tetragonal AlCu₂CaS₄ (space group I4̄2m) by r2SCAN (remark: doubtful: the average over energy may be far from the value at the Fermi level itself, and can even change the other way) => DOS within ~0.2 eV of EF 0.389 states/eV per atom
wolframite-type nickel(II) molybdate, uniaxial [100] strain of -2.4% by HSE06 (remark: not the ground state) => average volume per atom 10.5 Å³/atom
monoclinic IrSbP (space group P2₁/c), +3% biaxial strain in (001), no Poisson relaxation by r2SCAN => calculated min. direct gap 0.959 eV
monoclinic TiSiO₄ (titanium orthosilicate) (space group P2/c), in the unit cell of SnSiO₄ by PBE0 => calculated min. direct gap 4.653 eV
cubic CdRa₂SeO₆ (space group Fm3̄m) by PET-MAD-S 1.6 (machine-learned potential) => average volume per atom 14.3 Å³/atom
cubic Ni₂Mo (space group Fd3̄m) by OFR2 => heat of formation -0.02 eV atom⁻¹
cubic RuTa₃ (space group Fm3̄m), in the unit cell of Ta₃Nb by r2SCAN => DOS within ~0.2 eV of EF 0.692 states/eV per atom, average band velocity magnitude at EF 4.585 10⁵ m/s, direction-averaged Drude plasma frequency 5.287 eV, (ρλ)_avg over directions 11.10 10⁻¹⁶ Ω m²
trigonal Li₂CaBaP₂ (space group P3̄m1) by PET-MAD-S 1.6 (machine-learned potential) => c44 35.93 GPa, ν_VRH 0.219, isotropic aggregate VP 5.258 km/s, polycrystalline transverse sound velocity 3.155 km/s, elastic Debye temperature θD 370.4 K
monoclinic Au₂Rb₅CsBr₄ (space group C2/m), biaxial ε∥ = -1.5%, (001) plane by PBEsol => E(ε) − E(0) 0.879 meV atom⁻¹, avg. in-plane stress (+ = tension) -0.230 GPa
rhombohedral PdNaCsH₂ (space group R3m) by PET-OMat-S (machine-learned potential) => lowest optical-branch frequency at the BZ center (negative for an imaginary mode) -47.48 cm^-1
trigonal Hg₃Cd₂ZnTe₆ (space group P3m1) by LDA => calculated bandgap energy 0.00 eV
tetragonal Mg₂PdY₃ (space group P4/mmm) by HSE06 => calculated bandgap energy 0.00 eV
PdNiGe2 (space group Pmc21) by PBEsol => heat of formation -0.43 eV atom⁻¹
monoclinic SnBeBaO₄ (space group Cm) by PBEsol => lowest optical-branch frequency at the BZ center (negative for an imaginary mode) -64.61 cm^-1
orthorhombic Pt₃NiTa₆ (space group Amm2), +1.5% biaxial strain in (100), no Poisson relaxation by HSE12s => DOS within ~0.2 eV of EF 0.655 states/eV per atom, E(ε) − E(0) 12.07 meV atom⁻¹, avg. in-plane stress (+ = tension) 7.497 GPa
CaSn2Se3 (space group Immm), +1.5% shear strain between [001] and [010] by HSE06 (remark: doubtful: the cell may not be fully relaxed; without LO-TO splitting) => highest phonon wavenumber at q = 0 (without LO–TO splitting) 184 cm^-1
tetragonal ZrTi₂Mg (space group P4mm) by r2SCAN-L (remark: doubtful) => average band velocity magnitude at EF 2.002 10⁵ m/s
monoclinic Ag₃Hg₂ (space group C2/m) by PBEsol => a 9.317 Å, lattice constant b 4.107 Å, c-axis length 6.658 Å, theoretical density 13.16 g/cm3, average distance from each atom to its closest neighbor 2.894 Å, lattice angle β of the conventional cell 134.1 degrees; vs measured: Ag3Hg2 (paraschachnerite, Cmcm): density = 12.98 g/cm³
monoclinic NbTaLu₂Se₈ (space group P2) by DD-r2SCANH => calculated bandgap energy 1.01 eV
3R-tantalum(IV) selenide, at p = 6 GPa by rVV10 => average volume per atom 20.7 Å³/atom; vs measured: TaSe2 (P63/mmc) at ambient pressure: volume = 21.58 Å³/atom (diffraction)
Ni3In (space group P63/mmc), -0.8% uniaxial strain along [1-100] by r2SCAN => magnetization M 0.21 Bohr magnetons per atom
Zn2Be3Te5 (space group I-4m2) by B3PW91 => calculated bandgap energy 3.12 eV
GdYIr3Ga (space group R3m), at 4 GPa by PBEsol+U => magnetization M 1.19 Bohr magnetons per atom
rhombohedral Hg₃S₂Se (space group R3m) by SevenNet-0 (machine-learned potential) => c44 9.51 GPa, ν_VRH 0.384, isotropic aggregate VP 2.894 km/s, polycrystalline transverse sound velocity 1.256 km/s, elastic Debye temperature θD 138.6 K
tetragonal SnTa₂Mg (space group P4/mmm) by WC => average volume per atom 18.7 Å³/atom
rhombohedral ordered AlP₀.₆As₀.₄ (space group R3m), biaxial ε∥ = +2.4%, (0001) plane by r2SCAN => calculated bandgap energy 1.72 eV
tetragonal SnCoAu₂S₄ (space group I4̄2m) by PBEsol => DOS within ~0.2 eV of EF 0.613 states/eV per atom, c11 85.06 GPa, c12 82.93 GPa, c13 74.74 GPa, c33 89.14 GPa, c44 10.99 GPa
RbNa2TaSe4 (space group I-42m), at 4 GPa by LC-ωPBE+SOC => calculated bandgap energy 7.43 eV
monoclinic CrCoCu₂O₄ (space group C2/m), biaxial ε∥ = +1.2%, (001) plane by PBEsol => a 4.949 Å, lattice constant b 2.921 Å, c-axis length 11.28 Å, theoretical density 6.149 g/cm3, average distance from each atom to its closest neighbor 1.855 Å, shortest center-to-vertex distance in the O coordination polyhedron 1.824 Å
hexagonal SnZr₄C₂As (space group P6̄m2) by PET-OMAD-S (machine-learned potential) (remark: without LO-TO splitting) => highest phonon wavenumber at q = 0 (without LO–TO splitting) 548 cm^-1
rhombohedral GaZr₂C (space group R3̄m) by WC => heat of formation -0.81 eV atom⁻¹
orthorhombic BiAl₂SbO₈ (space group Immm) by SOGGA11 => average volume per atom 10.9 Å³/atom